Computed values

Formula & Symmetry & Case & Method & Remark & Result & measured \\
\hline
TiAl5Mo3Ni3 & Cmm2 & - & MACE-MPA-0 (machine-learned potential) & - & Γ-point frequency of the computational cell's topmost phonon branch 339.9 1/cm & - \\
Si3Ge2Sn & I-4m2 & -2.4% [001] uniaxial strain & HSE06 & - & computed E_g 0.6 eV & - \\
Cd3Zn2SSe4 & R3m & - & Stillinger-Weber (force field) & - & atomic volume 25 Å³ per atom & - \\
LiCuO & I4/mmm & - & r²SCAN & without LO-TO splitting & highest-frequency Γ mode without LO–TO splitting 627 1/cm & - \\
In6PAs5 & C222 & - & r²SCAN & - & atomic volume 28 Å³ per atom & - \\
ZnSiN2 (zinc silicon nitride) & I-42d & under biaxial strain of +1% in the (110) plane & HSE06 & without LO-TO splitting & highest-frequency Γ mode without LO–TO splitting 890 1/cm & - \\
TaTi2Ru3 & P4/mmm & - & vdW-DF3-opt1 & - & ΔH_f -0.6 eV/atom & - \\
Hf2Mo3Pt & R-3m & - & MS-B86bl & - & average DOS within approximately ±0.2 eV of the Fermi level 0.891 states/eV per atom & - \\
NaCl-type lanthanum monoxide & - & +3% (001) biaxial strain, out-of-plane dimension fixed & TM & - & computed E_g 0.0 eV & unstrained LaO (NaCl type, Fm-3m): band gap 0 eV (metallic, no gap) \\
Mg2GeO4 (magnesium orthogermanate) & Fd-3m & - & r²SCAN & without LO-TO splitting & highest-frequency Γ mode without LO–TO splitting 771 1/cm & highest zone-centre phonon 777 cm⁻¹ (powder, Raman) \\
Nb3MoS8 & R3m & +3% biaxial strain in the (0001) plane, other dimensions held & rVV10 & - & average nearest-neighbor distance 2.496 Å; minimum distance from Nb to its nearest neighbors 2.508 Å; longest center-to-vertex distance in the Nb coordination polyhedron 2.529 Å & - \\
YGaH6 & R-3m & - & rSCAN & - & average DOS within approximately ±0.2 eV of the Fermi level 0.068 states/eV per atom & - \\
Na2TeBr4I2 & C2/m & - & r²SCAN & - & CBM effective mass 0.78 m₀ & - \\
NbSe2Br2 & P-1 & - & r2SCAN+D3(BJ) & - & computed E_g 1.2 eV & - \\
Mg3TlN & Pm-3m & - & r²SCAN & - & atomic volume 16 Å³ per atom & - \\
Ta4Mo3 & P6/mmm & - & PBEsol & - & c33 378.1 GPa; c44 43.22 GPa; Poisson's ratio from the Hill-averaged bulk and shear moduli 0.376; longitudinal wave velocity of the polycrystalline aggregate 4.745 km s⁻¹; transverse acoustic velocity v_T in polycrystalline form 2.113 km s⁻¹; θ_D^el 275.6 K & - \\
TiNb2Mo5 & I4/mmm & - & r²SCAN & - & atomic volume 16 Å³ per atom & - \\
dehydroxylated pyrophyllite (Al2Si4O11) & - & +2.25% (001) biaxial strain, out-of-plane dimension fixed & DD-PBE0 & - & computed smallest direct gap 8.517 eV & - \\
Sr4HfPbO8 & P2/m & - & PBEsol & - & lowest zone-centre optic mode frequency (negative when imaginary) 37.34 1/cm; average ε_∞ 4.346; long-wavelength refractive index n_∞ averaged over polarisation directions 2.085 & - \\
CaPtWO6 & P312 & - & vdW-DF-C09 & - & CBM effective mass 3.31 m₀ & - \\
Ni2CuSi & I4/mmm & - & HSE06 & - & lowest zone-centre optic mode frequency (negative when imaginary) 152.3 1/cm & - \\
ordered InSe0.5S0.5 & Cm & -1% [010] uniaxial strain & r2SCAN+D3(BJ) & - & atomic volume 25 Å³ per atom & - \\
ordered MgS0.25Te0.75 & Cm & +2% (001) biaxial strain, out-of-plane dimension fixed & PET-OMAD-S (machine-learned potential) & - & strain-induced change in total energy 6.347 meV per atom; average in-plane stress (tensile positive) 1.609 GPa & - \\
Ta6AgAu3 & Amm2 & - & PBEsol & - & average DOS within approximately ±0.2 eV of the Fermi level 0.623 states/eV per atom & - \\
Pd4PtAg4 & I4/mmm & -2% [001] uniaxial strain & PET-OMat-S (machine-learned potential) & - & strain-induced change in total energy 1.347 meV per atom; stress along the uniaxial loading direction (positive for tension) -1.176 GPa & - \\
TiSiC2 & R3m & +2% biaxial strain in the (0001) plane & r²SCAN & - & atomic volume 12 Å³ per atom & - \\
NbSi5Mo2Ru4 & I4/mmm & - & r2SCAN+SOC & - & ΔH_f -0.4 eV/atom & - \\
Hg2Zn2Se3Te & P-4m2 & - & WC & - & ΔH_f -0.4 eV/atom & - \\
TiSi2C3 & P3m1 & -3% [0001] uniaxial strain & PET-OMat-S (machine-learned potential) & - & atomic volume 11 Å³ per atom & - \\
CrCu2Pd & P4/mmm & keeping the CrPt2Pd lattice & HSE12 & - & lowest zone-centre optic mode frequency (negative when imaginary) 117.5 1/cm & - \\
CdB2SiO6 & R-3 & - & B1WC & - & computed E_g 5.8 eV & - \\
Cd5SSe3Te & R3m & at 2 GPa & GW (G0W0 from r2SCAN) & - & computed E_g 1.0 eV & - \\